Simulation summary

1. ordered PbS$_{0.8}$Se$_{0.2}$ (Immm, no. 71): DFT-PBE volume per atom 27.7 A^3/atom
2. MgCu2Se2 (P-4m2), +1% uniaxial strain along [100], other dimensions held: PBE+D3(BJ) strain energy 0.708 meV/atom, σ$_{uniaxial}$ (tensile > 0) 1.113 GPa
3. ordered Nb$_{0.5}$Ta$_{0.5}$Mo (Fm$\bar{3}$m, no. 225), -1% biaxial strain parallel to (001): DFT-PBEsol volume per atom 16.1 A^3/atom
4. ordered TiGe$_{0.25}$Si$_{1.75}$ (C2, no. 5), +1% [001] uniaxial strain: DFT-r2SCAN longest Si–neighbour distance in the first coordination sphere 3.259 Å, average Poisson strain -0.128 %
5. ordered Si$_{0.5}$Ge$_{0.5}$ (P6$_{3}$/mmc, no. 194), -2.4% [11$\bar{2}$0] uniaxial strain: GFN1-xTB (tight binding) strain energy 4.708 meV/atom, σ$_{uniaxial}$ (tensile > 0) -2.725 GPa
6. Mg$_{3}$FeB$_{8}$ (Cmmm, no. 65), +0.5% biaxial strain parallel to (001): DFT-r2SCAN total magnetic moment per atom 0.25 μB per atom
7. ScGe$_{2}$SbTe$_{5}$ (P3m1, no. 156), +2.4% biaxial strain parallel to (0001): rev-vdW-DF2 average electron effective mass 0.48 mₑ
8. Zr2S3Te (P3m1): optB88-vdW volume per atom 25.1 A^3/atom
9. ordered CdHf$_{0.5}$Zr$_{0.5}$O$_{3}$ (Fm$\bar{3}$m, no. 225): DFT-PBE (remark: doubtful) density of states within about 0.2 eV of the Fermi energy 0.067 states/eV per atom
10. ordered AlAs$_{0.75}$Sb$_{0.25}$ (R3m, no. 160), (0001) biaxial strain, ε$_{∥}$ = +2%, ε$_{⊥}$ = 0: PBE+D3(BJ) computed smallest valence-to-conduction band gap at the same k-point 0.653 eV
11. CaAgVF$_{6}$ (P$\bar{3}$1c, no. 163): DFT-r2SCAN computed lowest unoccupied minus highest occupied band energy on the Brillouin-zone sampling grid (can exceed the band gap, 0 if smaller than 0.1 eV) 1.08 eV
12. VW$_{4}$Si$_{10}$ (I4/mmm, no. 139), -1% biaxial strain parallel to (100): DFT-PBE computed E$_{gap}$ 0.00 eV
13. Al$_{3}$Sb$_{2}$P (I$\bar{4}$m2, no. 119): DFT (LDA) computed smallest valence-to-conduction band gap at the same k-point 0.730 eV
14. hexagonal tungsten monocarbide: rev-vdW-DF2 density of states within about 0.2 eV of the Fermi energy 0.141 states/eV per atom
15. Rh$_{2}$NiCu (Cm, no. 8), +0.75% [100] uniaxial strain: DFT-PBE density of states within about 0.2 eV of the Fermi energy 1.471 states/eV per atom, ⟨v$_{F}$⟩ 2.061 10⁵ m/s
16. lead aluminate (PbAl$_{2}$O$_{4}$) (Ama2, no. 40): DFT-PBEsol ρ 5.437 g/cm3, average nearest-neighbor distance ⟨d$_{NN}$⟩ 1.838 Å, unit cell dimension a 8.466 Å, lattice parameter b 9.210 Å, unit-cell edge length c 5.095 Å, Al-site bond length averaged over the 4 nearest neighbours 1.765 Å; vs observed: a = 8.458, b = 9.234, c = 5.07 Å (diffraction, on the paper's own axes); PbAl2O4 (P21): density = 5640 kg/m³